* 10H-SiC (space group P3m1), -1% uniaxial strain along [1-100]: PET-OMAD-S (machine-learned potential) average volume per atom 10 Å³/atom; vs experiment: unstrained SiC (P3m1): volume 10.34 Å³/atom (diffraction)